Computed values

cubic CaO (Pm$\bar{3}$m) | GGA-PBEsol | ΔH$_f$: -2.60 eV per atom [lab value: CaO (Fm-3m): formation enthalpy = -635 kJ/mol, or -3.29 eV/atom (298 K, Kubaschewski thermochemical tables)]
triclinic Lu$_2$ScCuO$_6$ (P$\bar{1}$) | HSE | optical absorption threshold at 10 per micron: 2.723 eV | optical reflectance for 589 nm light: 18.95 % | index of refraction at 589 nm: 2.542 | extinction coefficient k at 589 nm: 0.003 | index of refraction at 193 nm: 1.978 | extinction coefficient k at 193 nm: 0.428
tetragonal CaRuC (P4/nmm), under 4.5 GPa pressure | r²SCAN | mean atomic volume: 17.6 Å^3/atom
trigonal ScTi$_2$N$_3$ (P$\bar{3}$m1) | LDA | electronic density of states near the Fermi level (within about 0.2 eV): 0.325 states/eV per atom
orthorhombic TiW$_2$Al$_6$ (C222) | vdW-DF | electronic density of states near the Fermi level (within about 0.2 eV): 0.789 states/eV per atom
rhombohedral Ti$_3$MoC$_4$ (R$\bar{3}$m) | r²SCAN | ΔH$_f$: -0.82 eV per atom
K2InAsI6 (R3, No. 146) | PET-OMAD-S (machine-learned potential) | lowest ω$_{opt}$(Γ) (< 0 if imaginary): 20.64 cm^-1
epsilon-Bi$_2$O$_3$, -1% uniaxial deformation along [100] | evGW0@PBEsol | optical absorption threshold at 10 per micron: 4.026 eV | optical reflectance for 589 nm light: 16.24 % | index of refraction at 589 nm: 2.350 | extinction coefficient k at 589 nm: 0.000 | index of refraction at 193 nm: 2.382 | extinction coefficient k at 193 nm: 1.596 [lab value: unstrained Bi2O3 (P21/c): refractive index = 2.45 (at 589 nm)]
BaIn3 (Pm-3m) | LDA | lowest ω$_{opt}$(Γ) (< 0 if imaginary): 38.61 cm^-1
GaAl3P3Sb (R3m) | HISS+SOC | theoretical E$_g$^dir: 1.403 eV | hole conductivity effective mass (directional harmonic mean): 0.271 m_e | polycrystalline shear modulus in the Voigt-Reuss-Hill approximation: 50.07 GPa | Young's modulus (Voigt–Reuss–Hill average): 125.4 GPa | C$_{11}$: 158.5 GPa | C$_{12}$: 50.62 GPa
InGaS3 (P61), at 4.5 GPa | BLYP | theoretical E$_g$^dir: 2.404 eV [lab value: InGaS3 (P61) at ambient pressure: band gap = 2.73 eV (imaging spectroscopic ellipsometry)]
4H-GeC (P6$_3$mc), ε = -4.5% along [0001], all other strain components zero | r²SCAN | hole conductivity effective mass (directional harmonic mean): 0.385 m_e | strain energy: 38.41 meV/atom | σ$_{uniaxial}$ (tensile > 0): -23.78 GPa
Cs2AgRhCl6 (Fm-3m) | GGA-PBEsol | optical absorption threshold at 10 per micron: 1.932 eV | optical reflectance for 589 nm light: 41.96 % | index of refraction at 589 nm: 3.942 | extinction coefficient k at 589 nm: 1.657 | index of refraction at 193 nm: 1.924 | extinction coefficient k at 193 nm: 0.193
rhombohedral BiGaTe$_3$ (R3m), same cell size and shape as BiSbTe$_3$ | r²SCAN | theoretical E$_g$: 0.00 eV
cubic Cs$_2$LiRhF$_6$ (Fm$\bar{3}$m) | r²SCAN | theoretical E$_g$^dir: 2.408 eV
tetragonal ZrNbW$_4$Cr$_2$N$_4$ (I4mm), -1.2% uniaxial deformation along [001] | PET-MAD-S 1.6 (machine-learned potential) | mean atomic volume: 11.7 Å^3/atom
orthorhombic Nb$_2$WRe$_5$ (Imm2) | LDA (remark: doubtful: it includes the strain energy of another functional's geometry) | ΔH$_f$: 0.03 eV per atom
monoclinic Ga$_4$Al$_3$As$_7$ (C2), C2 ordering, 62% unlike pairs | GFN1-xTB (tight binding) (remark: without LO-TO splitting) | highest Γ-point phonon frequency: 333 cm^-1
monoclinic TeSe$_3$O$_8$ (Pm), -1% uniaxial deformation along [010] | rev-vdW-DF2 | optical absorption threshold at 10 per micron: 3.725 eV | optical reflectance for 589 nm light: 17.43 % | index of refraction at 589 nm: 2.434 | extinction coefficient k at 589 nm: 0.000 | index of refraction at 193 nm: 1.747 | extinction coefficient k at 193 nm: 1.614
zincblende SnTe | MS-B86bl | mean atomic volume: 46.4 Å^3/atom [lab value: SnTe (Fm-3m): volume = 31.55 Å³/atom (diffraction)]
RhGeS (P21/c) | PET-MAD-S 1.6 (machine-learned potential) | bulk modulus K: 127 GPa
rhombohedral TiMnO$_3$ (R3c), biaxially strained by -0.8% in the (0001) plane | LDA | net magnetization: 0.00 μ_B/atom
cubic TaCu$_2$ (Fd$\bar{3}$m), biaxially strained by +0.8% in the (110) plane | ADP (force field) | strain energy: 0.702 meV/atom | mean in-plane stress (negative in compression): 1.045 GPa
orthorhombic BaSi$_2$ (Pnma), +3.6% (100) biaxial strain, out-of-plane dimension fixed | HSE | theoretical E$_g$^dir: 1.507 eV [lab value: BaSi2 (Pnma): smallest direct gap = 1.39 eV (film, 500 nm, 295 K, direct absorption edge from photocurrent spectrum)]
orthorhombic Ba$_3$CdO$_4$ (Amm2) | GGA-PBEsol | extinction coefficient k at 193 nm: 0.887
tetragonal GeBr$_4$ (I$\bar{4}$2m), under 1.5 GPa pressure | r2SCAN+D3(BJ)-ATM | hole conductivity effective mass (directional harmonic mean): 1.542 m_e
tetragonal Ca$_3$Sc$_2$O$_6$ (I4/mmm) | vdW-DF3-opt1 (remark: without LO-TO splitting) | highest Γ-point phonon frequency: 716 cm^-1
hexagonal CrSn$_2$ (P6$_2$22), biaxially strained by +0.75% in the (0001) plane | GGA-PBEsol | unit-cell parameter a: 5.275 Å | c: 7.396 Å | ρ: 8.090 g/cm³ | mean nearest-neighbour (NN) spacing: 2.886 Å | shortest Sn–neighbor distance in the first coordination shell: 2.886 Å | maximum distance from Sn to its first-shell neighbors: 3.139 Å
Ag3CuS2 (I41/a) | r2SCAN+D4 | optical absorption threshold at 10 per micron: 2.082 eV | optical reflectance for 589 nm light: 34.58 % | index of refraction at 589 nm: 3.781 | extinction coefficient k at 589 nm: 0.512 | index of refraction at 193 nm: 1.744 | extinction coefficient k at 193 nm: 1.702
monoclinic CCl$_3$F$_3$Si (C2/m) | HSE06+D3 | mean atomic volume: 22.0 Å^3/atom [lab value: volume = 21.24 Å³/atom (diffraction)]
tetragonal Sc$_5$Co$_4$Pb (P4/mmm) | GGA-PBEsol | electronic density of states near the Fermi level (within about 0.2 eV): 0.518 states/eV per atom | degree of spin polarisation around E$_F$: 7.00 % | maximum site-projected spin moment: 0.361 μB | E$_{MCA}$ (positive: easy axis, negative: easy plane): 0.003 meV/atom | K$_u$: 0.032 MJ/m³ | element-resolved orbital moment for the most magnetic element: 0.011 μB
cubic BaPdZn$_3$ (Pm$\bar{3}$m), under 4 GPa pressure | WC | mean atomic volume: 21.6 Å^3/atom